Calculated properties

compound & symmetry & lab value & theory & theoretical band gap [eV] \\
\hline
chalcopyrite InCuTe2 & - & band gap = 0.95 eV & DD-RSH-CAM with spin-orbit coupling & 1.1 \\
SnZrNa2Te4 & P2/c & - & DD-r2SCANH with spin-orbit coupling & 1.0 \\
HP-clinoenstatite MgSiO3 & - & MgSiO3 (enstatite, Pbca): band gap = 8.8 eV (300 K, normal-incidence specular reflectance) & HSE06 hybrid DFT & 6.6 \\
Ta2HgO6 & Pbcn & - & HSE06 hybrid DFT & 4.6 \\
Mg16AgCa7F48 & C2/m & - & r2SCAN0 & 4.0 \\
AgMgGe22O46 & P2/m & - & r2SCANh & 2.0 \\
Sr10Sb2Te7 & Cmcm & - & HSE06 hybrid DFT & 1.7 \\
Ga6InNbSb8 & F-43m & - & HSE06 hybrid DFT & 0.9 \\